formula, space group, experiment, method, remark, result
CuTaS3, Pnma, "optical gap = 1.0 eV (roughly, at an unstated temperature, by diffuse reflectance, on a powder)", hybrid DFT (HSE06), -, computed direct band gap 1.18 eV
MgTiTeO6, P312, -, hybrid DFT (HSE06), -, computed direct band gap 4.18 eV; computed energy gap including spin-orbit interaction 4.12 eV
CdZnSeS, I212121, "Cd0.5Zn0.5S0.5Se0.5 (wurtzite, P63mc): band gap = 2.43 eV (film, 300 K, optical transmission), band gap = 2.45 eV (film, 300 K, optical transmission)", hybrid DFT (HSE06), -, computed direct band gap 2.20 eV; computed energy gap including spin-orbit interaction 2.11 eV
Ti3B27O9N25, P1, -, hybrid DFT (HSE06), -, computed direct band gap 2.12 eV
Cd2SiO3F2, Cmc21, -, hybrid DFT (HSE06), -, computed direct band gap 4.13 eV; computed energy gap including spin-orbit interaction 3.82 eV; volumetric mass density 5.59 g/cc; signed distance to the hull of all other phases (positive above) 81 meV per atom
TbEr3Br6, P2/m, -, hybrid DFT (HSE06), 4f levels left out, computed direct band gap 1.30 eV
cubic Mg2Si, -, "smallest direct gap = 2.17 eV (roughly, at 77 K, by reflectivity)", hybrid DFT (HSE06), -, computed direct band gap 2.54 eV
LiNb7O12, P21/c, -, hybrid DFT (HSE06), -, computed direct band gap 0.71 eV
SnS, Ama2, "SnS (alpha-SnS, orthorhombic Pnma): smallest direct gap = 1.39 eV (single crystal, 27 K, spectroscopic ellipsometry), band gap = 1.05 eV", hybrid DFT (HSE06), -, computed direct band gap 1.35 eV; computed energy gap including spin-orbit interaction 0.68 eV
MoTeO6, R-3, -, r2SCANh, -, computed direct band gap 3.29 eV; volumetric mass density 5.53 g/cc; signed distance to the hull of all other phases (positive above) 63 meV per atom
ordered ZnTe0.8Se0.2, I-4, -, hybrid DFT (HSE06), -, computed direct band gap 2.21 eV
Sr3AlN3, C2/m, -, hybrid DFT (HSE06), -, computed direct band gap 2.58 eV; computed energy gap including spin-orbit interaction 2.35 eV